Experiment gives CaMgSi (Pnma) a volume of 22.93 Å³/atom (296 K, diffraction). According to DFT-PBEsol, calcium magnesium silicide [Pnma] has an atomic volume of 22.3 Å³ per atom.